Calculated properties

Formula	Symmetry	Case	observed	Theory	Computed E_g [eV]
vanadium oxytrifluoride	Aem2	-	-	HSE06+D3(BJ)	4.65
Hf2PtSe6	R-3	-	-	PBEsol0	1.95
Ir4Mg3Si	I4/mmm	on the lattice of Ir4Zn3Si	-	r2SCAN	0.00
B2LaRe2	I4/mmm	-	-	LDA	0.00
OSr2Te	P4/nmm	at 4 GPa	-	B3LYP	3.18
SnTe2	P63mc	+1.5% uniaxial strain along [0001]	-	LDA	0.00
gallium tantalate	Cmmm	-	GaTaO4 (P2/c): band gap = 4.61 eV (powder, diffuse reflectance)	r2SCAN	2.54
L21 Co2NbSn	-	-	-	PBEsol+SOC	0.00